Compound  Symmetry  Case  Theory  Remark  Cell volume per atom [Å³ per atom]  measured
Bi2BrO4Tm  P4/mmm, tetragonal  biaxially strained by +0.75% in the (001) plane  DFT (PBEsol)  -  17.0  unstrained Bi2BrO4Tm (P4/mmm): volume = 16.95 Å³/atom (diffraction)
F6NiTa  Fm-3m, cubic  -  DFT (PBEsol)  doubtful  16.4  -
Al4PAs2Sb  R3m  -  SOGGA  -  23.6  -
L21 AlNi2Ta  -  biaxially strained by +1% in the (001) plane  r2SCAN meta-GGA  -  13.1  -
θ-aluminium oxide  -  biaxially strained by -1% in the (001) plane  PET-MAD-S 1.6 (machine-learned potential)  -  9.2  unstrained Al2O3 (C2/m): volume = 9.37 Å³/atom (diffraction)
ZnO (zinc monoxide)  F-43m, cubic  uniaxial [001] strain of +1.2%  PBEsol0  -  11.6  unstrained ZnO (P63mc): volume = 11.90 Å³/atom (293 K, diffraction)
marcasite-type ruthenium dinitride  -  6 GPa  DFT (PBEsol)  -  8.6  -
SiHF3  Cmc21  at 6 GPa  r²SCAN+D3(BJ)  -  10.4  -
Bi2WO6  Aea2  at 4 GPa  r2SCAN meta-GGA  -  13.3  Bi2WO6 (Pca21) at ambient pressure: volume = 13.55 Å³/atom (diffraction)
CrNb3V2  Cmmm, orthorhombic  -  r2SCAN meta-GGA  -  15.4  -
AlHf2Ta  P4/mmm, tetragonal  -  SCAN  -  18.7  -
In4N5Y  I-4m2, tetragonal  -  TM  -  16.1  -